{"compound": "Ga5N2As3", "space_group": "R3m, #160", "method": "DFT (PBEsol)", "cell volume per atom [Å³/atom]": 17.9}
{"compound": "In3Ga2P4Sb", "space_group": "R3m, #160", "system": "-0.8% equibiaxial strain in (0001)", "method": "GFN1-xTB (tight binding)", "cell volume per atom [Å³/atom]": 25.6}
{"compound": "Sc3Co2Ga", "space_group": "P4/mmm, #123", "system": "-3.6% axial strain in the [001] direction", "method": "PET-OMat-S (machine-learned potential)", "softest optical mode frequency at q = 0 (negative if unstable) [1/cm]": 95.46}
{"compound": "GeCl2 (germanium(II) chloride)", "space_group": "P212121, #19", "method": "rVV10", "remark": "doubtful", "a [angstrom]": 5.955, "mean NN distance [angstrom]": 2.469}
{"compound": "PrCrO3", "space_group": "R-3c", "method": "PBEsol+DMFT", "maximum PM-phase persistent d-shell moment [μB]": 2.864, "largest instantaneous d-electron local moment [μB]": 3.015}
{"compound": "CaHg3F8", "space_group": "Pm-3m, #221", "method": "r2SCAN meta-GGA", "electron effective mass m* [m₀]": 0.42}
{"compound": "In4TeSe2S", "space_group": "Cm", "system": "-1.5% biaxial strain in the (100) plane", "method": "r²SCAN+D3(BJ)", "softest optical mode frequency at q = 0 (negative if unstable) [1/cm]": 39.82}
{"compound": "ordered Ga0.5Al0.5As", "space_group": "P21/m, #11", "method": "HSE06 hybrid DFT", "remark": "doubtful: it includes the strain energy of another functional's geometry", "enthalpy of formation [eV atom⁻¹]": -0.34}
{"compound": "ordered BeS0.5Se0.5", "space_group": "I-42d, #122", "method": "r²SCAN+D3(BJ)", "remark": "doubtful: it includes the strain energy of another functional's geometry", "enthalpy of formation [eV atom⁻¹]": -1.09}
{"compound": "Pb3HgTe4", "space_group": "Pm, #6", "method": "DFT (PBEsol)", "hole effective mass mh* harmonically averaged over directions [m₀]": 0.250}
{"compound": "Pd2InHf", "space_group": "P4/mmm", "method": "PBEsol+DMFT", "computed energy band gap [eV]": 0.00, "observed": "Pd2InHf (Heusler, Fm-3m): band gap 0 eV (a metal, no gap)"}
{"compound": "Cu3Ni", "space_group": "Fm-3m, #225", "method": "HSE06 hybrid DFT", "computed energy band gap [eV]": 0.00, "observed": "Cu0.75Ni0.25 (alloy, Fm-3m): band gap 0 eV (metallic, no gap)"}
{"compound": "CoGa2", "space_group": "P4/mmm, #123", "system": "+1% equibiaxial strain in (110)", "method": "rev-vdW-DF2", "density of electronic states g(E) within roughly 0.2 eV on either side of the Fermi level [states/eV per atom]": 0.565, "⟨vF⟩ [10⁵ m/s]": 5.143, "energy relative to the unstrained structure [meV/atom]": 1.846, "average in-plane normal stress (+ tensile, − compressive) [GPa]": 2.148}
{"compound": "TaNi4Al5", "space_group": "P4/mmm, #123", "method": "r²SCAN+rVV10", "computed energy band gap [eV]": 0.00}
{"compound": "InGaAl4N3P3", "space_group": "Cm, #8", "system": "+3% uniaxial deformation along [100], cell otherwise fixed", "method": "r2SCAN meta-GGA", "energy relative to the unstrained structure [meV/atom]": 9.168, "σ_uniaxial (tensile > 0) [GPa]": 6.077}
{"compound": "V2CN", "space_group": "Amm2, #38", "method": "r²SCAN+rVV10", "enthalpy of formation [eV atom⁻¹]": -0.67}
{"compound": "CaLaSe2", "space_group": "P4/mmm", "method": "MACE-MPA-0 (machine-learned potential)", "bulk elastic modulus [GPa]": 55}
{"compound": "HfAuAl", "space_group": "F-43m, #216", "method": "AM05", "remark": "doubtful: it includes the strain energy of another functional's geometry", "enthalpy of formation [eV atom⁻¹]": -0.50}
{"compound": "MgWS4", "space_group": "C2/c, #15", "method": "GW (G0W0@HSE06)", "computed direct band gap [eV]": 1.825}
{"compound": "AuAlO2", "space_group": "Pna21", "method": "optPBE-vdW", "cell volume per atom [Å³/atom]": 14.2}
{"compound": "HgZn3SeTe3", "space_group": "P3m1, #156", "method": "PET-OMat-S (machine-learned potential)", "enthalpy of formation [eV atom⁻¹]": -0.41}
{"compound": "HfCo2Au", "space_group": "P4/mmm, #123", "method": "r2SCAN meta-GGA", "cell volume per atom [Å³/atom]": 14.2}
{"compound": "Ag2InGaTe4", "space_group": "I-42m", "method": "HSE06 hybrid DFT", "computed direct band gap [eV]": 0.605, "observed": "AgGa0.5In0.5Te2 (alloy, I-42d): band gap 1.14 eV (film, optical absorption)"}
{"compound": "In2AlP2As", "space_group": "I-4m2, #119", "method": "SCAN", "electron effective mass m* [m₀]": 0.10}